{"compound": "Cu2CoI4", "space_group": "#42", "method": "TPSS", "magnetic moment [Bohr magnetons per atom]": 0.0}
{"compound": "Co3Ni4", "space_group": "R3", "system": "+1.5% shear strain between [1-100] and [0001]", "method": "DFT-PBEsol", "N(E) within ~0.2 eV of EF [states/eV per atom]": 1.128, "DOS spin polarization near EF [%]": -71.44, "largest local magnetic moment (spin contribution) [Bohr magnetons]": 1.630, "energy difference ΔE with respect to the unstrained lattice [meV/atom]": 0.768, "shear stress τ [GPa]": 1.571}
{"compound": "NaCl-type yttrium monoselenide", "system": "ε_[001] = +1.6%, uniaxial", "method": "DFT-r2SCAN", "theoretical Eg [eV]": 0.0, "experiment": "unstrained YSe (Fm-3m): band gap = 0 eV (a metal, no gap)"}
{"compound": "CsWSO6", "space_group": "#149", "method": "PET-OMat-S (machine-learned potential)", "remark": "without LO-TO splitting", "ω_max(Γ) [cm⁻¹]": 783}
{"compound": "Ti2Fe2Ir4CoNi3Ga4", "space_group": "#42", "method": "DFT-PBEsol", "magnetic moment [Bohr magnetons per atom]": 0.4}
{"compound": "FeCo5Ge3", "space_group": "P63/mcm", "method": "DFT-r2SCAN", "remark": "doubtful: it includes the strain energy of another functional's geometry", "formation energy [eV atom⁻¹]": 0.0}
{"compound": "Si3Ge5", "space_group": "#215", "method": "DFT (LDA)", "formation energy [eV atom⁻¹]": 0.0}
{"compound": "FePtNi4", "space_group": "#65", "system": "(100) in-plane biaxial strain of +4.5%", "method": "SevenNet-0 (machine-learned potential)", "cell volume per atom [Å^3/atom]": 12}
{"compound": "Cd2HfTiO6", "space_group": "R3", "system": "-3% uniaxial strain along [0001]", "method": "DFT-HSE06", "mean ε_trans [%]": 0.661}
{"compound": "BaZnSi", "space_group": "#194", "method": "DFT-r2SCAN", "cell volume per atom [Å^3/atom]": 27, "experiment": "volume = 26.90 Å³/atom (diffraction)"}
{"compound": "beta-BBO (barium borate)", "method": "rev-vdW-DF2", "theoretical minimum vertical band gap [eV]": 4.968}
{"compound": "Li4MnVP3O12", "space_group": "P1", "method": "PBEsol+U", "magnetic moment [Bohr magnetons per atom]": 0.3}